First-principles data

* Al$_4$As$_4$CaSe (R3m): r2SCAN energy of formation -0.8 eV per atom
* beta-yttrium disilicate (C2/m), biaxial ε$_∥$ = +0.75%, (100) plane: vdW-DF3-opt2 volume 13 Å³ per atom [measured: unstrained Y2Si2O7 (C2/m): volume = 12.91 Å³/atom (100 K, diffraction)]